Within AM05, substitutional N on the O site (next to 1 Hf and 2 Sn) in HfSnO4 [Cmmm, no. 65] (1 of 16 replaced) (remark: doubtful: it includes the strain energy of another functional's geometry) is found to have a substitution energy E_sub of 4.81 eV.
Within HSE03, Cu2O [Pn-3m, no. 224] is found to have a theoretical lowest direct bandgap of 1.790 eV. Measurements on it find a band gap of 2.1 eV (cuprite).
Nb2W4Mo [Fmm2] was studied in WC, where its theoretical energy gap equals 0.00 eV.
In3AsP2 [P4mm, no. 99] was studied in r2SCAN meta-GGA, where its cell volume per atom equals 22.2 Å^3/atom.
Within DFT (PBE), a neutral Sr vacancy in Sr2CuO3 [Immm] (30-atom cell, from the pure elements) is found to have an E_f of 5.61 eV.
The (10-10) surface of wurtzite ZnO [P63mc] (14.2 Å film) was studied in DFT (PBE), where its theoretical energy gap equals 0.83 eV. Experimentally, bulk ZnO (P63mc) has a band gap of 3.2 eV (bulk).
BiSb3PO4Cl [Cm, no. 8] was studied in MACE-MPA-0 (machine-learned potential), where its ΔHf equals -1.02 eV per atom.
Pb4HfZrTi2O12 [Imm2, no. 44] was studied in DFT (PBE), where its cell volume per atom equals 14.1 Å^3/atom.
Within PBE0@PBE, cubic AlP is found to have a theoretical lowest direct bandgap of 4.819 eV. As measured, AlP (F-43m) has a smallest direct gap of 3.63 eV (zincblende, 4 K, optical).
Within DFT (PBEsol), SnSi3 [R3m, no. 160] is found to have a unit-cell parameter a of 4.035 Å, a lattice parameter c of 19.86 Å, a theoretical density of 3.610 g/cc, a mean NN distance of 2.412 Å and a shortest distance between non-H atoms of 2.345 Å.
WMoS2Se2 [P3m1] was studied in HSE06 hybrid DFT, where its theoretical largest energy gap near the Fermi level equals 1.201 eV and its theoretical E_LUMO − E_HOMO equals 1.201 eV. Measurements on WMoS2Se2 (alloy, P63/mmc) find an optical gap of 1.74 eV (nanostructure, UV-Vis absorbance).
Au substituting for Mg in spinel MgRh2O4 [Fd-3m] (1 in 8) was studied in DFT (PBE), where its unit-cell parameter a equals 8.663 Å, its average bond length at the dopant site (4 nearest neighbors) equals 2.225 Å and its volumetric strain based on volume per atom equals 1.339 %.
The (11-20) surface of Pt2CdSn [P-6m2] (4.1 Å film) was studied in r2SCAN meta-GGA (remark: doubtful: it includes the strain energy of another functional's geometry), where its surface energy γ equals 1.08 J m⁻².
Within DFT (PBE), the (11-20) surface of wurtzite MgO [P63mc] (6.6 Å film) is found to have an EA of 2.61 eV. In the lab, MgO (Fm-3m) shows an electron affinity of 1 eV.
Within r2SCAN+D3(BJ), a neutral Mo-site vacancy (site 1 of 2) in W2Mo2S5Se3 [P3m1, no. 156] (36-atom supercell) (remark: doubtful: the moment doesn't fit the electron count, so bands are partly filled on this k-mesh) is found to have a net spin magnetic moment per cell of 1.353 μB and a largest atomic spin magnetic moment of 0.148 μB.
A thin film exposing the (100) face of TaGa2Al (around 8 angstroms thick, outermost aluminum swapped out for indium) was studied in DFT (PBEsol), where its E_vac − EF equals 4.46 eV.
A (11-20) slab of Ga2PAs [P3m1, no. 156] (5.9 Å thin film) was studied in DFT (PBE), where its EA equals 4.53 eV.
Within DFT (PBE), CaCO [I4mm, no. 107] is found to have a theoretical energy gap of 0.00 eV.
A (11-20) slab of α-LiAlO2 [R-3m, no. 166] (9.8 Å thin film) was studied in SevenNet-0+D3(BJ) (machine-learned potential), where its surface energy γ equals 2.41 J m⁻².
HfZrTaN3 [I4mm, no. 107] was studied in r2SCAN meta-GGA, where its cell volume per atom equals 11.4 Å^3/atom.
C49 TiSi2 [Cmcm] was studied in optB88-vdW, where its density of electronic states g(E) within roughly 0.2 eV on either side of the Fermi level equals 0.256 states/eV per atom.
RhIrO4 [Cmmm, no. 65] was studied in SevenNet-0 (machine-learned potential), where its min. optical phonon freq. at Γ (imag. as negative) equals 137.6 cm^-1.
Within DFT (PBEsol), a neutral Ta-on-Se antisite in TaInSe2 [P3m1] (36-atom cell) is found to have a density of electronic states g(E) within roughly 0.4 eV on either side of the Fermi level of 0.384 states/eV per atom.
A sheet of HfS3 [P21/m] (1 layer) was studied in GLLB-SC, where its conduction-band effective mass equals 0.44 m_e.
Within DFT (PBE), GaAl5SbAs5 [Pm] (remark: doubtful: it includes the strain energy of another functional's geometry) is found to have a ΔE_mix vs. Pm GaAl5Sb6 and Pm GaAl5As6 of 17.10 meV/atom.
Within PET-OMAD-S (machine-learned potential), Zr2Ti3Nb [P-6m2] (remark: doubtful: the cell and its end members may not have kept one structure) is found to have a ΔE_mix vs. P-6m2 ZrTi2 and P-6m2 ZrNb2 of 7.464 meV/atom.
Within DFT (PBE), a (100) slab of SrCuNiAs2 [I-4m2, no. 119] (8.3 Å thin film) is found to have an E_vac − EF of 3.75 eV.
Li4CaB2O6 [Pnnm, no. 58] was studied in DFT (PBE), where its ΔHf equals -2.48 eV per atom.
The neutral Zn self-interstitial in Mg2CdZnO4 [P3m1, no. 156] (32-atom supercell) was studied in HSE06+D4, where its theoretical E_LUMO − E_HOMO equals 1.002 eV.
A neutral Bi vacancy (site 2 of 2) in ScBi2FeO6 [R3] (30-atom cell) was studied in DFT (PBEsol) (remark: not the ground state; doubtful: the cell may not be fully relaxed), where its mean outward displacement of first-shell atoms from the defect site equals 0.354 Å and its greatest distance moved by any host atom equals 0.845 Å.
Within r2SCAN meta-GGA, P substituting for Si (site 3 of 3) in GeSi3 [P-6m2] (16.7% P) (remark: doubtful) is found to have a net spin magnetic moment per cell of 0.134 μB and a largest atomic spin magnetic moment of 0.024 μB.
Within PET-OMat-S (machine-learned potential), substitutional Li on the Mg site in MgAg3 [I4/mmm, no. 139] (1 of 8 replaced) is found to have a substitution energy E_sub of 0.06 eV.